Simulation summary

Q: What does r2SCAN, quasi-harmonic to first order give for Al2 B1 Ni6 (space group #225)?
A: The mean linear thermal expansion at 300 K by r2SCAN is 9.9 10⁻⁶/K, the mean linear thermal expansion from 300 to 1000 K by r2SCAN is 11.0 10⁻⁶/K, the mean Grüneisen parameter at 300 K by r2SCAN is 1.77 and the thermal pressure coefficient at 300 K by r2SCAN is 5.95 MPa/K.

Q: What does r2SCAN+rVV10, quasi-harmonic to first order give for ordered Cd0.2Zn0.8Se (space group #82)?
A: The mean linear thermal expansion at 300 K by r2SCAN is 6.6 10⁻⁶/K, the mean linear thermal expansion from 300 to 1000 K by r2SCAN is 7.1 10⁻⁶/K, the mean Grüneisen parameter at 300 K by r2SCAN is 0.76 and the thermal pressure coefficient at 300 K by r2SCAN is 1.27 MPa/K.

Q: What does r2SCAN, quasi-harmonic to first order give for Co3 Fe1 (space group #221)?
A: The mean linear thermal expansion at 300 K by r2SCAN is 11.04 10⁻⁶/K, the mean linear thermal expansion from 300 to 1000 K by r2SCAN is 11.7 10⁻⁶/K, the mean Grüneisen parameter at 300 K by r2SCAN is 1.88 and the thermal pressure coefficient at 300 K by r2SCAN is 6.56 MPa/K.

Task: estimate the r2SCAN, quasi-harmonic to first order result for Cs2Li2TiO4 (space group P-1).
Answer: mean linear thermal expansion at 300 K by r2SCAN 21.3 10⁻⁶/K, mean Grüneisen parameter at 300 K by r2SCAN 1.15 and thermal pressure coefficient at 300 K by r2SCAN 2.21 MPa/K

Task: estimate the r2SCAN, quasi-harmonic to first order result for Al1 Sc3 Si2 (space group #71).
Answer: mean linear thermal expansion at 300 K by r2SCAN 10.4 10⁻⁶/K, mean linear thermal expansion from 300 to 1000 K by r2SCAN 11.4 10⁻⁶/K, mean Grüneisen parameter at 300 K by r2SCAN 1.472 and thermal pressure coefficient at 300 K by r2SCAN 2.94 MPa/K

Task: estimate the r2SCAN, quasi-harmonic to first order result for As1 P1 Sn1 Zn1 (space group #24).
Answer: mean linear thermal expansion at 300 K by r2SCAN 6.5 10⁻⁶/K, mean linear thermal expansion from 300 to 1000 K by r2SCAN 7.2 10⁻⁶/K, mean Grüneisen parameter at 300 K by r2SCAN 0.82 and thermal pressure coefficient at 300 K by r2SCAN 1.31 MPa/K

Task: estimate the r2SCAN, quasi-harmonic to first order result for G-phase Sc6Ni16Ge7.
Answer: mean linear thermal expansion at 300 K by r2SCAN 11.2 10⁻⁶/K, mean linear thermal expansion from 300 to 1000 K by r2SCAN 11.8 10⁻⁶/K, mean Grüneisen parameter at 300 K by r2SCAN 1.76 and thermal pressure coefficient at 300 K by r2SCAN 5.18 MPa/K

Q: What does r2SCAN, quasi-harmonic to first order give for zinc-blende BP (space group F-43m)?
A: The mean linear thermal expansion at 300 K by r2SCAN is 3.1 10⁻⁶/K, the mean linear thermal expansion from 300 to 1000 K by r2SCAN is 5.1 10⁻⁶/K, the mean Grüneisen parameter at 300 K by r2SCAN is 0.76, the thermal pressure coefficient at 300 K by r2SCAN is 1.56 MPa/K, the thermal expansion along a at 300 K by r2SCAN is 3.1 10⁻⁶/K and the thermal expansion along b at 300 K by r2SCAN is 3.1 10⁻⁶/K.
When it is measured, the linear thermal expansion coefficient is 2.94 10⁻⁶/K (300 K, handbook value) and the linear thermal expansion coefficient is 2.9 10⁻⁶/K (293 K).

Q: What does r2SCAN, quasi-harmonic to first order give for ScPdZn (space group Pnma)?
A: The mean linear thermal expansion at 300 K by r2SCAN is 13.4 10⁻⁶/K, the mean linear thermal expansion from 300 to 1000 K by r2SCAN is 14.0 10⁻⁶/K, the mean Grüneisen parameter at 300 K by r2SCAN is 1.76 and the thermal pressure coefficient at 300 K by r2SCAN is 4.11 MPa/K.

Q: What does r2SCAN, quasi-harmonic to first order give for Hf1 Na1 O4 Sc1 (space group #26)?
A: The mean linear thermal expansion at 300 K by r2SCAN is 9.8 10⁻⁶/K, the mean linear thermal expansion from 300 to 1000 K by r2SCAN is 11.2 10⁻⁶/K, the mean Grüneisen parameter at 300 K by r2SCAN is 1.311 and the thermal pressure coefficient at 300 K by r2SCAN is 3.55 MPa/K.

Task: estimate the r2SCAN+rVV10, quasi-harmonic to first order result for In1 Sc1 Te3 (space group #160).
Answer: mean linear thermal expansion at 300 K by r2SCAN 10.4 10⁻⁶/K, mean linear thermal expansion from 300 to 1000 K by r2SCAN 10.7 10⁻⁶/K, mean Grüneisen parameter at 300 K by r2SCAN 0.75, thermal pressure coefficient at 300 K by r2SCAN 0.91 MPa/K, thermal expansion along a at 300 K by r2SCAN 9.5 10⁻⁶/K and thermal expansion along b at 300 K by r2SCAN 9.5 10⁻⁶/K

Q: What does r2SCAN, quasi-harmonic to first order give for zircon-type ZrSiO4?
A: The mean linear thermal expansion at 300 K by r2SCAN is 2.9 10⁻⁶/K, the mean linear thermal expansion from 300 to 1000 K by r2SCAN is 4.0 10⁻⁶/K, the mean Grüneisen parameter at 300 K by r2SCAN is 0.74 and the thermal pressure coefficient at 300 K by r2SCAN is 1.86 MPa/K.
As measured, it has a linear thermal expansion coefficient of 4.6 10⁻⁶/K (zircon, ceramic, mean up to 1000 C) and a Grüneisen parameter of 1.071 (zircon, 298 K).

Q: What does r2SCAN, quasi-harmonic to first order give for Th3P4-type Nd3S4?
A: The mean linear thermal expansion at 300 K by r2SCAN is 21.3 10⁻⁶/K, the mean Grüneisen parameter at 300 K by r2SCAN is 2.996 and the thermal pressure coefficient at 300 K by r2SCAN is 5.23 MPa/K.
In experiments on it, the linear thermal expansion coefficient is 14.5 10⁻⁶/K.

Task: estimate the r2SCAN+rVV10, quasi-harmonic to first order result for Al3 Li1 Rh1 (space group #63).
Answer: mean linear thermal expansion at 300 K by r2SCAN 12.2 10⁻⁶/K, mean linear thermal expansion from 300 to 1000 K by r2SCAN 13.5 10⁻⁶/K, mean Grüneisen parameter at 300 K by r2SCAN 1.73 and thermal pressure coefficient at 300 K by r2SCAN 4.44 MPa/K

Task: estimate the r2SCAN, quasi-harmonic to first order result for MgCu2-type LaAl2.
Answer: mean linear thermal expansion at 300 K by r2SCAN 11.6 10⁻⁶/K, mean linear thermal expansion from 300 to 1000 K by r2SCAN 12.3 10⁻⁶/K, mean Grüneisen parameter at 300 K by r2SCAN 1.37 and thermal pressure coefficient at 300 K by r2SCAN 2.40 MPa/K

Task: estimate the r2SCAN, quasi-harmonic to first order result for Ag2 S3 Si1 (space group #14).
Answer: mean linear thermal expansion at 300 K by r2SCAN 18.5 10⁻⁶/K, mean Grüneisen parameter at 300 K by r2SCAN 1.32, thermal pressure coefficient at 300 K by r2SCAN 2.24 MPa/K, thermal expansion along a at 300 K by r2SCAN 29.5 10⁻⁶/K, thermal expansion along b at 300 K by r2SCAN 24.4 10⁻⁶/K and thermal expansion along c at 300 K by r2SCAN 15.3 10⁻⁶/K

Q: What does r2SCAN, quasi-harmonic to first order give for Ba1 Gd2 O4 (space group #62)?
A: The mean linear thermal expansion at 300 K by r2SCAN is 10.1 10⁻⁶/K, the mean linear thermal expansion from 300 to 1000 K by r2SCAN is 11.01 10⁻⁶/K, the mean Grüneisen parameter at 300 K by r2SCAN is 1.55 and the thermal pressure coefficient at 300 K by r2SCAN is 3.45 MPa/K.

Q: What does r2SCAN+rVV10, quasi-harmonic to first order give for As1 Cu1 Ge1 Te1 (space group #29)?
A: The mean linear thermal expansion at 300 K by r2SCAN is 9.1 10⁻⁶/K, the mean linear thermal expansion from 300 to 1000 K by r2SCAN is 9.7 10⁻⁶/K, the mean Grüneisen parameter at 300 K by r2SCAN is 1.07, the thermal pressure coefficient at 300 K by r2SCAN is 1.76 MPa/K, the thermal expansion along a at 300 K by r2SCAN is 5.6 10⁻⁶/K and the thermal expansion along b at 300 K by r2SCAN is 11.5 10⁻⁶/K.

Task: estimate the r2SCAN, quasi-harmonic to first order result for Ba1 O9 Ti4 (space group #59).
Answer: mean linear thermal expansion at 300 K by r2SCAN 8.0 10⁻⁶/K, mean linear thermal expansion from 300 to 1000 K by r2SCAN 9.3 10⁻⁶/K, mean Grüneisen parameter at 300 K by r2SCAN 1.43 and thermal pressure coefficient at 300 K by r2SCAN 3.59 MPa/K
In experiments on it, the linear thermal expansion coefficient is 9.1 10⁻⁶/K (ceramic).

Q: What does r2SCAN, quasi-harmonic to first order give for Be2SnSiP4 (space group I-4)?
A: The mean linear thermal expansion at 300 K by r2SCAN is 5.0 10⁻⁶/K, the mean linear thermal expansion from 300 to 1000 K by r2SCAN is 6.5 10⁻⁶/K, the mean Grüneisen parameter at 300 K by r2SCAN is 0.72, the thermal pressure coefficient at 300 K by r2SCAN is 1.28 MPa/K, the thermal expansion along a at 300 K by r2SCAN is 4.8 10⁻⁶/K and the thermal expansion along b at 300 K by r2SCAN is 4.8 10⁻⁶/K.

Q: What does r2SCAN, quasi-harmonic to first order give for C3 Hf1 Zr2 (space group #71)?
A: The mean linear thermal expansion at 300 K by r2SCAN is 5.9 10⁻⁶/K, the mean linear thermal expansion from 300 to 1000 K by r2SCAN is 6.95 10⁻⁶/K, the mean Grüneisen parameter at 300 K by r2SCAN is 1.67 and the thermal pressure coefficient at 300 K by r2SCAN is 4.08 MPa/K.

Q: What does r2SCAN, quasi-harmonic to first order give for Ge1 In2 N4 Zn1 (space group #121)?
A: The mean linear thermal expansion at 300 K by r2SCAN is 4.6 10⁻⁶/K, the mean linear thermal expansion from 300 to 1000 K by r2SCAN is 6.0 10⁻⁶/K, the mean Grüneisen parameter at 300 K by r2SCAN is 0.92 and the thermal pressure coefficient at 300 K by r2SCAN is 2.12 MPa/K.

Task: estimate the r2SCAN, quasi-harmonic to first order result for Li4 O4 Ti1 (space group #63).
Answer: mean linear thermal expansion at 300 K by r2SCAN 15.1 10⁻⁶/K, mean linear thermal expansion from 300 to 1000 K by r2SCAN 18.9 10⁻⁶/K, mean Grüneisen parameter at 300 K by r2SCAN 1.23 and thermal pressure coefficient at 300 K by r2SCAN 3.66 MPa/K

Q: What does r2SCAN, quasi-harmonic to first order give for chalcopyrite ZnSnP2 (space group I-42d)?
A: The mean linear thermal expansion at 300 K by r2SCAN is 6.2 10⁻⁶/K, the mean linear thermal expansion from 300 to 1000 K by r2SCAN is 7.0 10⁻⁶/K, the mean Grüneisen parameter at 300 K by r2SCAN is 0.82, the thermal pressure coefficient at 300 K by r2SCAN is 1.35 MPa/K, the thermal expansion along a at 300 K by r2SCAN is 6.1 10⁻⁶/K and the thermal expansion along b at 300 K by r2SCAN is 6.1 10⁻⁶/K.

Q: What does r2SCAN, quasi-harmonic to first order give for Al1 B2 (space group #191)?
A: The mean linear thermal expansion at 300 K by r2SCAN is 10.3 10⁻⁶/K, the mean linear thermal expansion from 300 to 1000 K by r2SCAN is 13.0 10⁻⁶/K, the mean Grüneisen parameter at 300 K by r2SCAN is 1.78 and the thermal pressure coefficient at 300 K by r2SCAN is 5.54 MPa/K.

Task: estimate the r2SCAN, quasi-harmonic to first order result for double perovskite Ba2NiWO6.
Answer: mean linear thermal expansion at 300 K by r2SCAN 10.4 10⁻⁶/K, mean linear thermal expansion from 300 to 1000 K by r2SCAN 11.6 10⁻⁶/K, mean Grüneisen parameter at 300 K by r2SCAN 1.75 and thermal pressure coefficient at 300 K by r2SCAN 4.43 MPa/K

Task: estimate the r2SCAN, quasi-harmonic to first order result for full-Heusler Co2ZrSn.
Answer: mean linear thermal expansion at 300 K by r2SCAN 9.35 10⁻⁶/K, mean linear thermal expansion from 300 to 1000 K by r2SCAN 9.8 10⁻⁶/K, mean Grüneisen parameter at 300 K by r2SCAN 1.74 and thermal pressure coefficient at 300 K by r2SCAN 4.43 MPa/K

Task: estimate the r2SCAN, quasi-harmonic to first order result for Ce1 Ni1 (space group #63).
Answer: mean linear thermal expansion at 300 K by r2SCAN 8.84 10⁻⁶/K, mean linear thermal expansion from 300 to 1000 K by r2SCAN 9.3 10⁻⁶/K, mean Grüneisen parameter at 300 K by r2SCAN 0.73 and thermal pressure coefficient at 300 K by r2SCAN 1.51 MPa/K

Q: What does r2SCAN, quasi-harmonic to first order give for MgZn2BeO4 (space group I-42m)?
A: The mean linear thermal expansion at 300 K by r2SCAN is 5.0 10⁻⁶/K, the mean linear thermal expansion from 300 to 1000 K by r2SCAN is 7.2 10⁻⁶/K, the mean Grüneisen parameter at 300 K by r2SCAN is 0.81 and the thermal pressure coefficient at 300 K by r2SCAN is 2.31 MPa/K.

Task: estimate the r2SCAN, quasi-harmonic to first order result for γ-Ca2SiO4.
Answer: mean linear thermal expansion at 300 K by r2SCAN 7.9 10⁻⁶/K, mean linear thermal expansion from 300 to 1000 K by r2SCAN 9.4 10⁻⁶/K, mean Grüneisen parameter at 300 K by r2SCAN 1.04 and thermal pressure coefficient at 300 K by r2SCAN 2.25 MPa/K
In experiments on Ca2SiO4 (β, P21/c), the linear thermal expansion coefficient is 14.36 10⁻⁶/K (298 to 1273 K).

Q: What does r2SCAN, quasi-harmonic to first order give for Ba2 Hf1 O4 (space group #139)?
A: The mean linear thermal expansion at 300 K by r2SCAN is 9.4 10⁻⁶/K, the mean linear thermal expansion from 300 to 1000 K by r2SCAN is 10.2 10⁻⁶/K, the mean Grüneisen parameter at 300 K by r2SCAN is 1.55, the thermal pressure coefficient at 300 K by r2SCAN is 3.29 MPa/K, the thermal expansion along a at 300 K by r2SCAN is 8.0 10⁻⁶/K and the thermal expansion along b at 300 K by r2SCAN is 8.0 10⁻⁶/K.

Task: estimate the r2SCAN, quasi-harmonic to first order result for Ca3 In2 O6 (space group #26).
Answer: mean linear thermal expansion at 300 K by r2SCAN 10.06 10⁻⁶/K, mean linear thermal expansion from 300 to 1000 K by r2SCAN 11.4 10⁻⁶/K, mean Grüneisen parameter at 300 K by r2SCAN 1.41 and thermal pressure coefficient at 300 K by r2SCAN 3.61 MPa/K